GGA-PBEsol gives Ni3Cu3Sn2 (Pmm2) an electronic DOS in a window of about ±0.2 eV centered on the Fermi energy of 0.549 states/eV per atom.
GGA-PBE gives TaNb2P3 (Immm) a volume per atom of 16 Å3/atom.
SevenNet-l3i5 (machine-learned potential) predicts that FeIrCdPb (P4mm) has an isotropic shear modulus μ (Hill approximation) of 17.26 GPa, a Hill Young's modulus E_H of 49.54 GPa, an elastic tensor component C11 of 140.9 GPa, an elastic tensor component C12 of 126.3 GPa, an elastic tensor component C13 of 118.7 GPa and an elastic tensor component C33 of 136.3 GPa.
As measured, unstrained SiO2 (P3221) has a volume of 12.56 Å³/atom (diffraction). Tersoff (force field) gives α-quartz silica (P3_221) (-3% [1-100] uniaxial strain) a volume per atom of 14 Å3/atom.
GGA-PBE gives Mg2GeZnO4 (P4mm) a density of 4.349 g/cc, a ⟨d_NN⟩ of 2.102 Å, an a-axis lattice constant of 3.014 Å, a lattice constant c of 10.53 Å and a mean bond length between the Ge site and its 6 nearest neighbours of 2.361 Å.
GGA-PBE gives CaHfO2S (P4/mmm) (at p = 3 GPa) a K_0 of 131 GPa.
rev-vdW-DF2 gives HfMoN2 (hafnium molybdenum nitride) (P-6m2) (at p = 10 GPa) a calculated energy band gap of 0.0 eV.
CHGNet 0.3.0 (machine-learned potential) predicts that cubic perovskite cesium manganese fluoride has a volume per atom of 17 Å3/atom.
PET-OMat-S (machine-learned potential) gives LiYTa intermetallic (P6_3/mmc) a lowest optical phonon frequency at Γ (imaginary shown as negative) of 53.84 cm^-1.
GGA-PBEsol predicts that SiSn (Imm2) has a longest Sn bond length in the first coordination shell of 2.761 Å.
GGA-PBE predicts that Ga5PAs2Sb2 (R3m) (at p = 3 GPa) has a calculated energy band gap of 0.0 eV.
PET-OMat-S (machine-learned potential) predicts that Co4NiPtCu2 intermetallic (P2/m) has a formation energy of 0.1 eV atom⁻¹.
r²SCAN gives perovskite sodium magnesium fluoride (Pnma) (+1.5% (001) biaxial strain) (remark: without LO-TO splitting) a top zone-centre optical mode of 489 cm^-1.
LDA predicts that Al3Ga3WO12 (aluminum gallium tungsten oxide) (R3) (at p = 3 GPa) has a calculated E_g^dir of 3.174 eV.
When BiOCl (P4/nmm) at ambient pressure is measured, the smallest direct gap is 3.5 eV (298 K, optical absorption). GW (G₀W₀@PBE) gives tetragonal bismuth oxychloride (at p = 4 GPa) a calculated E_g^dir of 3.710 eV.
GGA-PBE predicts that MgCu2SiO4 (P-3m1) (at p = 6 GPa) has a relative volume change of -4.487 %.